| compound | symmetry | system | theory | remark | calculated band gap [eV] | experiment |
|---|---|---|---|---|---|---|
| stannic sulfide | I-42d | - | GW (G₀W₀@PBE) | - | 2.6 | SnS2 (P-3m1): band gap 2.2 eV (298 K, direct) |
| Cd6Te5Se | P31m | biaxially strained by +2.4% in the (0001) plane, cell otherwise fixed | HSE06@PBE | - | 1.1 | - |
| zinc-blende indium monobismuthide | - | - | GGA-PBEsol | - | 0.0 | - |
| InB5N3Sb3 | C2 | - | HSE06@PBE | - | 0.8 | - |
| TiS2 | P-3m1 | on the lattice of SnS2 | HSE | doubtful: the step to a band edge, which was taken from another method's bands, may not hold here | 1.0 | unstrained TiS2 (P-3m1): band gap 0.2 eV (approximate, degenerate semiconductor) |
| MnPb | P213 | - | r²SCAN | - | 0.0 | - |
| Zr2Se3S | - | sheet, -3% biaxial strain in its plane | GFN1-xTB (tight binding) | - | 0.6 | - |
| Ni2InSb | Pmn21 | under uniaxial strain of +1.5% in the [010] direction | WC | - | 0.0 | - |
| low quartz (silicon(IV) oxide) | - | under biaxial strain of -3% in the (0001) plane | HSE06@PBE | - | 7.9 | unstrained SiO2 (quartz, P3121): band gap 9.0 eV (approximate) |
| TeSe5 | C2 | biaxially strained by +2.4% in the (001) plane, cell otherwise fixed | GGA-PBEsol | - | 0.3 | - |
| AlNO4 | P63mc | - | HSE03 | - | 6.1 | - |
| cubic ZrO2 | Fm-3m | - | HSE | - | 5.1 | band gap 5.8 eV (cubic fluorite, indirect) |
| ScB12 | Fm-3m | -0.75% biaxial strain in the (110) plane | GGA-PBEsol | - | 0.0 | unstrained ScB12 (phase not stated): band gap 0 eV (a metal, no gap) |
| MoPtNiAl3 | Amm2 | - | SCAN | - | 0.0 | - |
| La2TiBiO6 | R3 | under 4 GPa | HSE | doubtful: the step to a band edge, which was taken from another method's bands, may not hold here | 0.9 | - |
| Ba2PbZr3O9 | P4/mmm | under 7.5 GPa | GGA-PBEsol | - | 3.4 | - |
| Sn4Si4C5Ge3 | Pm | - | GGA-PBEsol | - | 0.0 | - |
| wurtzite beryllium monoxide | P63mc | uniaxial [0001] strain of +3%, laterally clamped | HSE06@PBE | - | 9.1 | unstrained BeO (P63mc): band gap 10.5 eV (300 K, average over anisotropy) |
| PbGe5C2 | P3m1 | under 16 GPa | GFN1-xTB (tight binding) | - | 0.0 | - |
| ZrSnSSe3 | P3m1 | - | HSE | - | 1.0 | - |
| In2GaAlO6 | R3 | - | HSE06@PBE | - | 3.5 | - |
| Ge2InGaTe5 | P3m1 | - | r²SCAN+rVV10 | - | 0.0 | - |
| Pb2Ge2Se3Te3 | Cm | - | rVV10 | - | 0.0 | - |
| In6PAs5 | Cm | - | DFT-LDA | - | 0.0 | - |
| Hg3Zn3SSe5 | P3m1 | - | LAK | - | 0.2 | - |
| lacunar spinel V4GaSe8 | F-43m | - | r²SCAN | - | 0.0 | band gap 0.17 eV (cubic lacunar spinel, single crystal, 300 K, infrared reflectivity) |
| defect chalcopyrite cadmium gallium telluride | - | under biaxial strain of +3.6% in the (001) plane | GGA-PBE | - | 1.1 | - |
| Ga4PN3 | P-43m | using the Al4PN3 cell parameters | WC | - | 0.0 | - |
| WMo3S8 | Pmm2 | - | optB86b-vdW | - | 0.9 | - |
| La5LuO9 | P3m1 | - | HSE06@PBE | - | 5.8 | - |
| In3GaSe3S | P3m1 | under biaxial strain of +2.4% in the (0001) plane | PBE+D3(BJ) | doubtful: the gap is so narrow that the bands may be crossed or inverted | 0.1 | - |
| CrHf4NbN6 | P-3m1 | - | DFT-LDA | - | 0.0 | - |